InVF₆ [Fm-3m, No. 225] by HSE06 => theoretical band gap 3.7 eV
YSeS [P2₁/c, No. 14] by r²SCAN => field gradient Vzz (Y) -3.71 ×10²¹ V/m², field gradient's asymmetry (Y) 0.52, field gradient Vzz (Se) 37.7 ×10²¹ V/m², field gradient's asymmetry (Se) 0.05, field gradient Vzz (S) -3.74 ×10²¹ V/m², field gradient's asymmetry (S) 0.32
VMo₁₄Cr [P4/mmm, No. 123] by r²SCAN => interband ε2 (3 eV) 24, interband ε2 (5 eV) 18
Tl₅I₆ [C2/m, No. 12] by r²SCAN+rVV10 => states at the Fermi level per eV per atom of its element (Tl 6s) 0.35, states at the Fermi level per eV per atom of its element (Tl 6p) 0.044, states at the Fermi level per eV per atom of its element (I 5p) 0.60
Sc₃NiIn [P6₃/mmc, No. 194] by r²SCAN (remark: metallic, and in good metals electrons carry most of the heat) => bulk over shear modulus 1.72, longitudinal sound speed 5.19 km/s, transverse sound speed 2.97 km/s, mean sound speed 3.30 km/s, Debye temperature 355 K, minimum lattice thermal conductivity 0.81 W/(m K)
Hf₂ZrNb [P4/mmm, No. 123] by r²SCAN => states at the Fermi level 1.42 per eV per atom
LaSnTe [P4/nmm, No. 129] by r²SCAN+rVV10 => mean Bader basin volume (La) 23.1 Å³, mean Bader basin volume (Sn) 32.5 Å³, mean Bader basin volume (Te) 38.7 Å³
AgF3 [P6122] by r²SCAN + spin-orbit coupling => valence spin splitting 7 meV, valence spin splitting coefficient α 0.20 eV Å, conduction spin splitting 0.00 meV, conduction spin splitting coefficient α 0.09 eV Å
RbV₃O₆(SeO₃)₂ [P6₃, No. 173] by r²SCAN shifted to the HSE06 gap => refractive index at long wavelengths 2.09, electronic permittivity 4.38, refractive index at 589 nm 2.17, birefringence at long wavelengths 0.275, birefringence at 589 nm 0.308, Abbe number 19
C₆H₁₄Cl₂FeNO₅ [P-1, No. 2] by r²SCAN+rVV10 => electrons per atom (filled shells, C 2p) 2.7, band centre from the valence band top (filled shells, C 2p) -4.76 eV, electrons per atom (filled shells, O 2p) 4.8, band centre from the valence band top (filled shells, O 2p) -3.88 eV, electrons per atom (filled shells, Cl 3p) 5.6, band centre from the valence band top (filled shells, Cl 3p) -1.34 eV
Ni₃ZnB [P6₃/mmc, No. 194] by r²SCAN => energy of formation -0.2 eV/atom
bismuth oxysulfide [I4/mmm, No. 139] by r²SCAN => electrons per atom (filled shells, S 3p) 4.9, band centre from the valence band top (filled shells, S 3p) -1.04 eV
KEuGeS₄ [P2₁, No. 4] by HSE06 => theoretical least direct gap 0.82 eV; vs experimental value: band gap 1.71 eV
YPtSn₃ [Cmmm, No. 65] by r²SCAN => energy of formation -0.6 eV/atom
C₁₈H₁₃Br [P-1, No. 2] by r²SCAN+rVV10 => distance to the next valence band 0.11 eV
La2ScGe2 [P4/mbm] by r²SCAN => field gradient Vzz (La) 8.40 ×10²¹ V/m², field gradient's asymmetry (La) 0.20, quadrupole coupling size (La) 41.9 MHz, highest NQR line (La) 8.93 MHz, field gradient Vzz (Sc) 3.11 ×10²¹ V/m², field gradient's asymmetry (Sc) 0.00
GaRhO₃ [Cmc2₁, No. 36] by r²SCAN+rVV10 => energy above hull 97 meV/atom, cohesive energy 4.94 eV/atom, density 6.86 g/cm³
BaSrAgAu [F-43m, No. 216] by r²SCAN => permittivity at 633 nm (ε1) -0.41, permittivity at 633 nm (ε2) 5.3
KCoIrCl₆ [C2, No. 5] by r²SCAN+U+rVV10 shifted to the HSE06 gap => onset of direct absorption at 1 per μm 3.58 eV, theoretical onset above band gap 0.09 eV, onset of direct absorption at 10 per μm 4.05 eV, direct absorption at 589 nm 0.00 per μm, efficiency of an ideal solar cell 0.5 μm thick by direct absorption 0.9 %
Ca₂Cu₁₅Ga₂ [R-3m, No. 166] by r²SCAN => absorption of a small sphere in water (400 to 700 nm) 21 μm²/μm³, absorption of a small sphere in water (700 to 1350 nm) 2.4 μm²/μm³
Y12MgNi6 [Im-3] by r²SCAN => mean Bader charge (Mg) -1.62 e, mean Bader charge (Ni) -1.85 e
La₃O₃Cl [R-3, No. 148] by r²SCAN => volume 22 Å³/atom
BaAu11Ge [C2/m] by r²SCAN => volume 20 Å³/atom
BaSrMgS₃ [Pnma, No. 62] by r²SCAN+rVV10 => distance to the next valence band 0.02 eV
BaIr₃Ge₂ [P6/mmm, No. 191], 193Ir Mössbauer parameters by r²SCAN => isomer shift against Ir metal (Ir) -0.67 mm/s
Sr5Ag2Au [I4/mcm] by r²SCAN => field gradient Vzz (Ag) -4.87 ×10²¹ V/m², field gradient's asymmetry (Ag) 0.16
CrPTeS₃ [C2/m, No. 12] by r²SCAN+rVV10 => nearest neighbours (P–S) 2.03 Å, nearest neighbours (Cr–S) 2.39 Å, nearest neighbours (P–Te) 2.49 Å
Li2TeO3 [P-1] by r²SCAN+rVV10 => mean Bader charge (Li) 0.90 e, mean Bader charge (Te) 2.28 e, mean Bader charge (O) -1.36 e
Fe₅NiIr₄ [P4/mmm, No. 123] by r²SCAN => states at the Fermi level per eV per atom of its element (Fe 3d) 0.30, states at the Fermi level per eV per atom of its element (Ni 3d) 0.53, states at the Fermi level per eV per atom of its element (Ir 5d) 0.26
Zr₃Nb [Cmcm, No. 63] by r²SCAN => unscreened plasma energy of free electrons 3.26 eV, least unscreened plasma energy over polarisations 2.96 eV, lowest plasmon 9.69 eV, plasmonic quality −ε1/ε2 at 633 nm 0.24, sunlight absorbed by an opaque piece 35 %, daylight through a 10 nm film 18 %
C₂₈H₈F₁₀S₄ [P-1, No. 2] by r²SCAN + spin-orbit coupling => valence spin splitting 0.00 meV, valence spin splitting coefficient α 0.00 eV Å, conduction spin splitting 0.00 meV, conduction spin splitting coefficient α 0.00 eV Å
YV2Ga4 [I4/mmm] by r²SCAN => volume 17 Å³/atom